{"compound": "cubic CsCaCl₃", "system": "on the r2SCAN+rVV10 structure", "method": "G0W0@r²SCAN", "theoretical band gap [eV]": 8.58}
{"compound": "SmRh2", "space_group": "Fd-3m", "method": "r²SCAN+D3", "volume [Å³/atom]": 17.7, "experiment": "volume = 17.61 Å³/atom (diffraction)"}
{"compound": "Yb-211 (BaYb₂CuO₅)", "method": "GGA-PBE", "formation energy [eV/atom]": -2.35}
{"compound": "Zn₂MoO₄(TeO₃)", "space_group": "P2₁, no. 4", "method": "HSEsol", "volume [Å³/atom]": 13.9, "experiment": "volume = 14.14 Å³/atom (293 K, diffraction)"}
{"compound": "ZrSiS", "space_group": "P4/nmm, no. 129", "method": "vdW-DF-cx", "bulk modulus [GPa]": 140, "experiment": "bulk modulus = 141 GPa (tetragonal PbFCl-type, high-pressure synchrotron XRD)"}
{"compound": "2H-MoSe₂", "space_group": "P6₃/mmc, no. 194", "system": "on the r2SCAN+rVV10 structure", "method": "DD-r²SCANH with spin-orbit coupling", "theoretical least direct gap [eV]": 1.74, "experiment": "smallest direct gap = 1.57 eV (300 K, A exciton transition energy, exciton binding not added)"}
{"compound": "Tl₄Nb₂S₁₁", "space_group": "P1̄, no. 2", "method": "r²SCAN+D4", "lattice constant a [Å]": 7.864, "lattice constant b [Å]": 8.923, "lattice constant c [Å]": 13.354, "cell angle α [degrees]": 72.50, "cell angle β [degrees]": 88.55, "cell angle γ [degrees]": 85.72}
{"compound": "Pd2MnSn", "space_group": "Fm-3m", "method": "HSE", "volume [Å³/atom]": 16.6, "experiment": "volume = 16.25 Å³/atom (diffraction)"}